First-principles data

Hf2ZrSeTe5 (P3m1, no. 156), 6 GPa by HSE06+D3(BJ) => atomic volume 24.3 Å3/atom
Sn4CdPbS2Te4 (Cm, no. 8) by DFT (PBEsol) => atomic volume 28.1 Å3/atom
KAgO2 (Cmcm, no. 63) by DFT (LDA) => atomic volume 17.1 Å3/atom
L12 TiCo3 (Pm-3m), -1.2% biaxial strain in the (111) plane by MACE-MPA-0 (machine-learned potential) => atomic volume 11.5 Å3/atom [experimental value: unstrained TiCo3 (Pm-3m): volume = 11.80 Å³/atom (diffraction)]
BaPbS2 (Pm, no. 6) by DFT (r2SCAN) => atomic volume 30.8 Å3/atom
EuVNiAs2 (I-4m2, no. 119) by DFT (PBEsol) => atomic volume 17.7 Å3/atom
In2GaNAs2 (I-4m2) by DFT (PBEsol) => atomic volume 21.6 Å3/atom
ordered NbAs0.25P0.75 (C2, no. 5), -0.75% biaxial strain parallel to (001) by HSE12s => atomic volume 15.8 Å3/atom
Ca2RhNiZn (Imm2), at 3 GPa by hybrid DFT (HSE06) => atomic volume 19.0 Å3/atom
defect stannite ZnGa2Se4 by r²SCAN+D3(BJ)-ATM => atomic volume 23.7 Å3/atom
Hf3Zr (Pm-3m) by DFT (PBEsol) => atomic volume 21.8 Å3/atom
orthorhombic RuB2, +1% biaxial strain parallel to (100) by HISS => atomic volume 8.8 Å3/atom [experimental value: unstrained RuB2 (Pmmn): volume = 8.97 Å³/atom (diffraction)]
MgPtPdGa (Pmmm, no. 47) by SCAN => atomic volume 14.5 Å3/atom
LiAgHgSiSe3Te (P1, no. 1) by PET-OMat-S (machine-learned potential) => atomic volume 27.1 Å3/atom
BiSbIn2O6 (R3, no. 146) by DFT (LDA) => atomic volume 14.1 Å3/atom
Sc2GaAlN4 (P4/mmm, no. 123), 4.5 GPa by optB88-vdW => atomic volume 10.2 Å3/atom
MgInP (P3m1) by PET-OMat-S (machine-learned potential) => atomic volume 23.3 Å3/atom
ordered Zr0.5Ti0.5Zn2 (F-43m, no. 216), +1.5% biaxial strain parallel to (001) by PET-OMat-S (machine-learned potential) => atomic volume 16.3 Å3/atom
InGa2AlSb4 (I-4) by SOGGA => atomic volume 29.8 Å3/atom
BaGa2 (Fd-3m) by DFT (r2SCAN) => atomic volume 24.9 Å3/atom
CdHg2ZnTeS3 (Cm, no. 8) by DFT (r2SCAN) => atomic volume 26.3 Å3/atom
lonsdaleite Ge by Tersoff (force field) => atomic volume 22.6 Å3/atom [experimental value: Ge (Fd-3m): volume = 22.63 Å³/atom (298 K, diffraction)]
Cs4Ca2Te3S (Cm, no. 8) by PET-OMat-S (machine-learned potential) => atomic volume 48.3 Å3/atom
WRh2Al (P4/mmm) by AM05 => atomic volume 13.8 Å3/atom
In2PbGeI4Br2 (Cm, no. 8) by HISS => atomic volume 39.9 Å3/atom
Mg3ZnSe3Te (Cm) by DFT (PBEsol) => atomic volume 26.8 Å3/atom
Na2HfCl4Br2 (I4/m, no. 87) by PET-OMAD-S (machine-learned potential) => atomic volume 28.1 Å3/atom
Lu2C3N6 (C2/m, no. 12) by PET-MAD-S 1.6 (machine-learned potential) => atomic volume 12.1 Å3/atom [experimental value: Lu2C3N6 (R32): volume = 15.16 Å³/atom (293 K, diffraction)]
Bi2In2S (R-3m, no. 166) by DFT (LDA) => atomic volume 26.5 Å3/atom
Ga2B2N2SbAs (Cm, no. 8) by vdW-DF-cx => atomic volume 14.2 Å3/atom
Cu2Ga2Se3S (C2, no. 5), 1 GPa by PET-OMat-S+D3(BJ) (machine-learned potential) => atomic volume 20.5 Å3/atom
Mn7Pd (Im-3m, no. 229) by hybrid DFT (HSE06) => atomic volume 17.0 Å3/atom